Task: estimate the DFT-LDA result for CH₄N₂O (space group Pnma) (at 2 GPa).
Answer: cell volume per atom 6.8 Å3/atom

Task: estimate the GGA-PBEsol result for Ta₃PtS₄Te₄ (space group R3m).
Answer: cell volume per atom 22.8 Å3/atom

Q: What does HSE give for Sr₂CdZnO₂Se₂ (space group P3m1)?
A: The formation energy is -1.83 eV per atom.

Task: estimate the GGA-PBEsol result for Y2Pt3Pd3 (space group Pmmm) (+1% biaxial strain in the (001) plane).
Answer: cell volume per atom 16.8 Å3/atom

Task: estimate the GGA-PBEsol result for Fe5Sn (space group P-3m1).
Answer: a 4.085 Å, unit-cell parameter c 5.150 Å, density 8.878 g/cm3 and nearest-neighbor distance averaged over all atoms 2.423 Å

Task: estimate the GGA-PBEsol result for LaIrCoO₆ (space group P312).
Answer: a 5.045 Å, unit-cell parameter c 5.118 Å, density 7.154 g/cm3, nearest-neighbor distance averaged over all atoms 1.936 Å, d_min(Ir–first shell) 1.944 Å and maximum first-shell bond length around iridium 1.944 Å

Q: What does GW (G0W0@PBE) give for AuS₂TaO₇ (space group Cmcm)?
A: The calculated E_g is 3.12 eV.

Q: What does r²SCAN give for Fe₆TlSn (space group P4/mmm) (spins alternating (100) planes)?
A: The net magnetization is 0.00 μB per atom.

Task: estimate the G0W0+BSE result for 8H-SiC (space group P6₃mc) (+1.8% shear strain between [11-20] and [1-100]).
Answer: median optical transition energy 7.440 eV

Task: estimate the GGA-PBEsol result for PdPtB (space group P2/m).
Answer: density of states within about 0.4 eV of the Fermi energy 0.270 states/eV per atom and relative energy vs. Pmn21 ordering -10.30 meV atom⁻¹

Q: What does DD-RSH-CAM give for HgBrI (space group Cmc2₁) (at 4 GPa)?
A: The calculated direct band gap is 2.392 eV and the median optical transition energy is 6.325 eV.
Measurements on HgBrI (alloy, Cmc21) at ambient pressure find a band gap of 2.7 eV (approximate absorption edge from UV-vis diffuse reflectance).

Q: What does r²SCAN give for BaTiBi₂ (space group Cmcm)?
A: The cell volume per atom is 33.9 Å3/atom.